DFT results

Measurements on NbNaO3 (Pbcm) find an optical gap of 3.5 eV (at an unstated temperature, by electron energy-loss spectroscopy, on a polycrystal). According to LDA, NbNaO$_3$ (space group R3c) has a calculated band gap of 2.70 eV.
At the GGA-PBEsol level, CdMg$_3$ (space group Pm$\bar{3}$m) (+1.6% uniaxial strain along [001]) shows a density of states within about 0.2 eV of the Fermi level of 0.410 states/eV per atom, a mean Fermi velocity of 10.36 10⁵ m/s, an energy relative to the unstrained cell of 0.970 meV/atom and a uniaxial stress, positive in tension of 0.602 GPa.
According to LDA, AlGa$_2$InO$_6$ (space group Cm) (remark: doubtful: it includes the strain energy of another functional's geometry) has an energy of formation of -2.27 eV/atom.
At the r2SCAN+D3(BJ)-ATM level, Al$_2$AsSb (space group P3m1) shows a bulk modulus of 65 GPa.